HgZnSeTe [R3m], +2% uniaxial strain along [11-20] by vdW-DF-cx => mean atomic volume 29.5 Å3/atom
B11 CuTi by DFT (LDA) => mean atomic volume 13.4 Å3/atom [lab value: volume = 14.22 Å³/atom (diffraction)]
As2Mg4O9 [P-3c1], -1.2% biaxial strain parallel to (0001) by DFT-PBE => average electron effective mass 0.39 m_e
Cd2MgS5Sn2 [Imm2], -0.8% biaxial strain parallel to (010) by DFT-PBEsol => first-shell S bond distance (max.) 2.854 angstrom, relative change in the (010) interplanar spacing 0.472 %
Co2KNa7O6 [C2/m] by PBE+U => magnetization M 0.00 μB per atom
AsNbO4 [P-1] by DFT (LDA) => calculated minimum direct band gap 2.223 eV
CuPt-ordered As2GaIn, ε = +1.5% along [0001], all other strain components zero by DFT-PBEsol => calculated bandgap energy 0.00 eV [lab value: Ga0.5In0.5As (alloy): band gap = 0.8 eV (polycrystal, 100 K, direct, n = 5e16 to 2.5e18 cm-3, photoconductivity)]
In2Ga3As3P2 [R3m] by PET-OMat-S (machine-learned potential) => ΔEf -0.29 eV per atom